Simulation summary

| Crystal | Symmetry | Case | Functional | Remark | Result | observed |
|---|---|---|---|---|---|---|
| Ge2Ga2Te5 | P-3m1 | - | GGA-PBEsol | doubtful: it includes the strain energy of another functional's geometry | formation energy -0.16 eV/atom | - |
| Ge2S3Se | - | two-dimensional (2D) nanosheet | GGA-PBEsol | doubtful | electron affinity 5.45 eV | - |
| NaLaAl2Ge2 | Pmm2 | - | DFT-LDA | - | calculated band gap 0.00 eV | - |
| TiZr2S4Se2 | P-3m1 | - | r2SCAN+rVV10 | doubtful: it includes the strain energy of another functional's geometry | formation energy -1.62 eV/atom | - |
| Sn2GeSi | R3m | - | GGA-PBEsol | - | density of states within about 0.2 eV of the Fermi level 0.197 states/eV per atom; mean Fermi velocity 4.827 10⁵ m/s | - |
| Mg2InAl3O8 | Cm | - | GGA-PBEsol | - | volume 10.5 Å³/atom | - |
| RuO2 | - | sheet | r2SCAN+rVV10 | - | density of states within about 0.2 eV of the Fermi level 1.000 states/eV per atom | - |
| ZrSSe | - | two-dimensional (2D) nanosheet | GGA-PBE | - | ionization potential 5.75 eV | - |
| InAuO | P4/mmm | - | GGA-PBE | - | volume 18.3 Å³/atom | - |
| InGa2Al3N6 | P31m | - | MACE-MPA-0 (machine-learned potential) | - | formation energy -0.87 eV/atom | - |
| ScGaAs2 | P3m1 | - | GGA-PBEsol | - | calculated smallest direct gap 0.874 eV | - |
| LiInO2 | I4_1/amd | +1.2% (001) biaxial strain | GGA-PBEsol | - | strain normal to the (001) plane -1.757 % | - |
| Pb2LaNbO6 | Pmm2 | - | GGA-PBEsol | - | longest distance from Pb to its first shell of neighbours 2.784 Å | - |
| HfZrNbN3 | I4mm | -2% (110) biaxial strain | r²SCAN | - | volume 11.1 Å³/atom | - |
| Fe3P2O10 | C2/m | +2% [100] uniaxial strain | MACE-MPA-0 (machine-learned potential) | - | energy relative to the unstrained cell 1.792 meV/atom; uniaxial stress, positive in tension 2.372 GPa | - |
| Mg2H2O3 | - | two-dimensional (2D) nanosheet, strained +3% along both in-plane axes | GGA-PBEsol | without LO-TO splitting | highest zone-center phonon 3817 cm-1 | - |
| HfSe2 | - | two-dimensional (2D) nanosheet, with the lattice vectors of TiSe2 | GGA-PBEsol | - | calculated band gap 0.00 eV | - |
| Li2TaSbO6 | R-3 | - | GGA-PBE | without LO-TO splitting | highest zone-center phonon 823 cm-1 | - |
| PdSeS | Pca2_1 | +1.5% [010] uniaxial strain | rev-vdW-DF2 | - | lattice constant a 5.665 Å; lattice constant b 7.496 Å; lattice constant c 5.764 Å; density 5.901 g/cm³; mean distance to the nearest neighbour 2.301 Å; shortest distance from Pd to its first shell of neighbours 2.355 Å | - |
| Bi2SeTe2 | - | two-dimensional (2D) nanosheet | GGA-PBEsol | - | mean in-plane Young's modulus of the sheet 58.53 N/m | - |
| TlTi5S8 | C2/m | +2.4% (001) biaxial strain | GFN1-xTB (tight binding) | - | volume 18.1 Å³/atom | - |
| ZrTi2MoN4 | R3m | - | GGA-PBE | - | density of states within about 0.2 eV of the Fermi level 0.466 states/eV per atom | - |
| Cu2NiSn | F-43m | at 5 GPa | GGA-PBEsol | - | density of states within about 0.2 eV of the Fermi level 0.378 states/eV per atom; mean Fermi velocity 8.542 10⁵ m/s | - |
| Ge6SiC5 | Cm | at 4 GPa | r²SCAN | - | calculated band gap 0.00 eV | - |
| Re2SSe3 | - | sheet, on the lattice of W2SSe3 | GGA-PBE | - | density of states within about 0.2 eV of the Fermi level 0.343 states/eV per atom | - |
| SnSSe | - | two-dimensional (2D) nanosheet | r²SCAN | - | calculated band gap 0.42 eV | - |
| ScB2Sb3 | P-6m2 | with the lattice vectors of AlB2Sb3 | PBE+D3(BJ) | - | mean distance to the nearest neighbour 2.310 Å; mean distance from the Sc site to its first shell of neighbours 2.311 Å | - |
| Ba2TiRuO6 | Pmm2 | - | SevenNet-0 (machine-learned potential) | - | formation energy -2.46 eV/atom | - |
| Fe4N | P-43m | - | revPBE | - | density of states within about 0.2 eV of the Fermi level 1.181 states/eV per atom | - |
| Mg3ZnO4 | Cmmm | - | DFT-LDA | - | volume 9.2 Å³/atom | - |
| PbZrO3 | Amm2 | - | MACE-MPA-0 (machine-learned potential) | - | volume 15.3 Å³/atom | volume = 14.36 Å³/atom (diffraction) |
| Sn2Ge3Si3 | Cm | - | vdW-DF2 | - | formation energy 0.13 eV/atom | - |